DFT (PBEsol) predicts that tetragonal Ti$_{4}$MoCu$_{3}$ (space group P4/mmm, No. 123) has a volume of 14 Å3/atom.
r²SCAN-L gives D022 vanadium trialuminide (-0.5% biaxial strain in the (110) plane) a volume of 14 Å3/atom.
AM05 predicts that rocksaline MgMoN$_{2}$ (+1% uniaxial strain along [0001]) has a volume of 10 Å3/atom. Experiment gives unstrained MgMoN2 (P63/mmc) a volume of 9.68 Å³/atom (298 K, diffraction).
r²SCAN+SOC predicts that V2Pt3Zn (space group P4/mmm) has a volume of 14 Å3/atom.
r²SCAN+D3(BJ) predicts that triclinic Mg$_{2}$Ag$_{2}$Ga$_{2}$Se$_{3}$S$_{3}$ (space group P1, No. 1) has a volume of 23 Å3/atom.
PET-MAD-S 1.6 (machine-learned potential) predicts that tetragonal platinous sulfide (PtS) (space group P4$_{2}$/mmc, No. 131) (-3% biaxial strain in the (100) plane) has a volume of 18 Å3/atom. Experiment gives unstrained PtS (P42/mmc) a volume of 18.36 Å³/atom (diffraction).
DFT-LDA gives Li4NCl (space group R-3m) (-1% biaxial strain in the (0001) plane) a volume of 12 Å3/atom.
WC predicts that BaLaCuSe3 (space group Cmcm) has a volume of 27 Å3/atom.